Computed values

We ran DFT (PBEsol) on IrO2 [Pa-3] and found that its bulk modulus is 328 GPa.
When a two-dimensional crystal of S4Se2W3 (+3% uniaxial strain along a shortest lattice vector) is calculated with DFT (PBE) (remark: doubtful), the ionization potential is 5.1 eV.
We ran DFT-LDA on rhombohedral CdCl2 [R-3m] (-1% uniaxial strain along [11-20]) and found that its energy relative to the unstrained cell is 0.470 meV/atom and its uniaxial stress, positive in tension is -0.506 GPa.
When a two-dimensional crystal of GeS4Sb2 (on the lattice of GeSb2Se4) is calculated with rev-vdW-DF2, the mean distance to the nearest neighbour is 2.689 Å, the height between the outermost atoms is 9.651 Å and the mean distance from the S site to its first shell of neighbours is 2.757 Å.
When orthorhombic O6Pb2TiZr [Amm2] is calculated with MACE-MPA-0 (machine-learned potential), the energy relative to the Pmm2 order is 4.562 meV/atom.
We ran DFT (PBEsol) on monoclinic Al3GaN8Sc4 [Pm] (+2% uniaxial strain along [100]) and found that its hole mass (harmonic mean over directions) is 0.319 m_e, its energy relative to the unstrained cell is 4.701 meV/atom and its uniaxial stress, positive in tension is 7.568 GPa.
We ran DFT (PBE) on CrTiCN [Pmmm] (+2.4% biaxial strain in the (001) plane) and found that its longest distance from C to its first shell of neighbours is 2.175 Å and its strain normal to the (001) plane is -0.879 %.
We ran DFT (PBEsol) on WC-type NbN [P-6m2] (at 12 GPa) and found that its lowest optical phonon at the zone centre (negative if imaginary) is 555.9 cm⁻¹.
When tetragonal InPS4 [I-4] is calculated with HSE03, the calculated smallest direct gap is 3.352 eV. As measured, InPS4 (I-4) has a band gap of 3.44 eV.
When cubic perovskite BaO3Ti is calculated with DFT (PBE), the lattice constant a is 4.020 Å, the density is 5.959 g/cm³ and the mean distance to the nearest neighbour is 2.177 Å. In the lab, BaO3Ti (Pm-3m) shows a = 4.012 Å (cubic perovskite, above 200 C) and a density of 6.02 g/cm³ (cubic).
When orthorhombic O4TlV2 [Pnma] is calculated with PBE+U, the lattice constant a is 9.588 Å, the lattice constant b is 3.060 Å and the lattice constant c is 13.56 Å.
When Fe15Co [Pm-3m] (+1% uniaxial strain along [001]) is calculated with MACE-MPA-0 (machine-learned potential), the energy relative to the unstrained cell is 0.656 meV/atom and the uniaxial stress, positive in tension is 1.752 GPa.